## MnGa3 (space group P42/mnm)
DFT (PBEsol) results
lattice constant a: 6.153 Å
lattice constant c: 6.729 Å
density: 6.885 g/cm³
mean distance to the nearest neighbour: 2.396 Å
mean distance from Ga to its 2 nearest neighbours: 2.431 Å

## TiCoSi4 (space group R-3m)
hybrid DFT (HSE06) results
calculated band gap: 0.00 eV

## K3Cu2F7 (space group I4/mmm), neutral K vacancy (12-fold site), 24-atom cell
HISS results
net spin moment of the cell: 5 μB
largest spin moment on one atom: 1.003 μB

## trigonal NiCu3Al2 (space group No. 156), Zn_Al (site 1 of 4), doped with 8.33% zinc
vdW-DF results
remark: doubtful: the cells may be in different spin or electronic states, so their differences needn't come from the stated change
density of states within about 0.4 eV of the Fermi level: 0.502 states/eV per atom
net spin moment of the cell: 0.510 μB

## rhombohedral BaAgF6 (space group No. 166)
BLYP results
bulk modulus: 47 GPa

## 3R-silver aluminum oxide, Ta_Ag, sublattice concentration 1/7
DFT (PBEsol) results
calculated widest gap near the Fermi level: 0.609 eV
calculated gap between filled and empty levels: 0.084 eV
lab value: undoped AgAlO2 (R-3m): optical gap = 3.6 eV (powder, diffuse reflectance)

## tetragonal Ba2SrNBi (space group No. 123), Li_i^0, pure-element reservoirs, 30-atom supercell
DFT (PBEsol) results
remark: doubtful
formation energy: 0.70 eV

## orthorhombic Mg3IrCu(1 1 0) surface (space group No. 63), 8.6 Å slab
DFT (r2SCAN) results
mean distance to the nearest neighbour: 2.587 Å
distance between the film's outermost nuclei: 8.496 Å
shortest distance between two atoms: 2.520 Å

## Ca2LaZn2Ga2 (space group R-3m), (11-20) surface, 11.1 Å film
SG4 results
remark: doubtful: it includes the strain energy of another functional's geometry
surface energy: 1.07 J/m²

## rhombohedral GdTlSe2 (space group No. 166)
DFT (r2SCAN) results
largest spin moment on one atom: 6.772 μB

## trigonal Cd2HgZn3S6 (space group No. 156), V_Cd^0 (site 1 of 2), pure-element reservoirs, 36-atom supercell
hybrid DFT (HSE06) results
remark: doubtful: it includes the strain energy of another functional's geometry
formation energy: 4.75 eV

## Sr3SiCl2 (space group Immm), (100) surface, 12.2 Å film
TM results
calculated band gap: 0.17 eV

## Cu2HgGeS2Se2 (space group Fmm2), (110) surface, 5.6 Å film
DFT (PBEsol) results
surface energy: 0.42 J/m²

## tetragonal Sc2Ge(1 0 0) surface (space group No. 129), 10.1 Å slab
DFT (PBEsol) results
work function: 3.28 eV

## orthorhombic Ta5Si3 (pentatantalum trisilicide) (space group No. 69), Cd_Ta (4-fold site), sublattice concentration 1/20
rev-vdW-DF2 results
density of states within about 0.4 eV of the Fermi level: 0.387 states/eV per atom

## TaRu2 (space group I41/amd), (001) surface, 6.0 Å film
hybrid DFT (HSE06) results
density of states within about 0.2 eV of the Fermi level: 0.714 states/eV per atom

## zinc-blende ZnPo(1 1 0) surface, 6.7 Å slab
DFT (PBEsol) results
ionization potential: 4.77 eV

## hexagonal CsNiBr3 (cesium nickel tribromide) (space group No. 194), (11-20) face, 14.8 Å slab
DFT (PBEsol) results
ionization potential: 5.11 eV

## HfNiGe (space group Pnma), (010) surface, 9.6 Å film
r2SCAN+rVV10 results
surface energy: 2.60 J/m²

## trigonal Pb3Hf2SnO9 (space group No. 156), Au_Pb (site 3 of 3), sublattice concentration 1/9
WC results
remark: doubtful: it includes the strain energy of another functional's geometry
substitution energy: 4.30 eV

## Hf6MnZn5 (space group Immm), (001) surface, 6.8 Å film
r2SCAN+rVV10 results
surface energy: 2.14 J/m²

## VNi5In (space group P4/mmm), neutral In-on-V antisite, 28-atom cell
hybrid DFT (HSE06) results
density of states within about 0.4 eV of the Fermi level: 0.253 states/eV per atom

## CuTa2O6 (space group Immm), Al substituting for Cu (site 2 of 2), 1 in 4
MACE-MPA-0 (machine-learned potential) results
substitution energy: -4.74 eV

## trigonal Y4Ag4TeSe7 (space group No. 156)
DFT (PBEsol) results
mean electron effective mass: 0.34 electron masses

## PoS (space group P1), neutral Po vacancy (1-fold site), 24-atom cell
DFT (PBEsol) results
remark: doubtful: a label or description may not fit the structure that was computed
mean outward shift of the defect site's first shell of neighbours: -0.356 Å

## RbBrF2 (space group R-3m)
optB88-vdW results
hole mass (harmonic mean over directions): 2.872 m_e

## BaPdSn3, slab model of the (100) surface, ≈10-Å-thick layer
DFT (LDA) results
work function: 4.01 eV

## orthorhombic Y6RhZn5(0 1 0) surface (space group No. 65), 22.2 Å slab
optPBE-vdW results
remark: doubtful: it includes the strain energy of another functional's geometry
surface energy: 1.17 J/m²

## hexagonal ScAgGe(11-20) surface (space group No. 187), 8.6 Å slab
DFT (r2SCAN) results
surface energy: 1.32 J/m²

## tetragonal SrScP(1 0 0) surface (space group No. 129), 16.6 Å slab
DFT (PBEsol) results
calculated band gap: 0.00 eV

## YHOS (space group P21/m), (010) surface, 9.7 Å film
SCAN+rVV10 results
remark: doubtful: it includes the strain energy of another functional's geometry
surface energy: 0.92 J/m²

## tetragonal Y3Rh2Ag(1 1 0) surface (space group No. 123), 9.6 Å slab
MACE-MPA-0 (machine-learned potential) results
surface energy: 0.93 J/m²